formula  space group  system  method  remark  result  measured
rock-salt KBr  -  -  GW (G₀W₀@HSE06)  -  calculated band gap 7.39 eV  band gap 7.3 eV (threshold of recombination-luminescence excitation)
Al10IrCu  Pmmm  superlattice with 1/1 periodicity  PET-MAD-S 1.6 (machine-learned potential)  -  formation energy per atom -0.19 eV per atom  -
Ni2AsSe2  -  2D sheet, bilayer, parallel stacking, Se over Se  r²SCAN+D3(BJ)  -  calculated band gap 0.00 eV  -
CuBSeS  P-4  superlattice with 2/2 periodicity  B3LYP  -  calculated band gap 3.12 eV  -
CuPN2  I-42d  -  LDA  doubtful: it includes the strain energy of another functional's geometry  formation energy per atom -0.60 eV per atom  -
TiW  Pm-3m  -  EAM (force field)  -  atomic volume 16.6 Å³/atom  -
Sr2Ag2Bi2Se3S3  P-1  2 + 2 superlattice  r²SCAN  -  atomic volume 26.2 Å³/atom  -
Al2PdMn  P4/mmm  -  PBEsol  -  atomic volume 13.4 Å³/atom  -
TaPd5  C2/m  -  PBEsol  -  formation energy per atom -0.42 eV per atom  -
FeMnB  P4/mbm  superlattice with 1/1 periodicity  PET-OMat-S (machine-learned potential)  -  incompressibility 174 GPa  -
SnTi4Sb  P-3m1  superlattice with 2/2 periodicity  r²SCAN-L  doubtful: it includes the strain energy of another functional's geometry  formation energy per atom -0.33 eV per atom  -
AuAgCa4N2  C2/m  superlattice with 2/2 periodicity  PET-OMAD-S (machine-learned potential)  -  formation energy per atom -0.76 eV per atom  -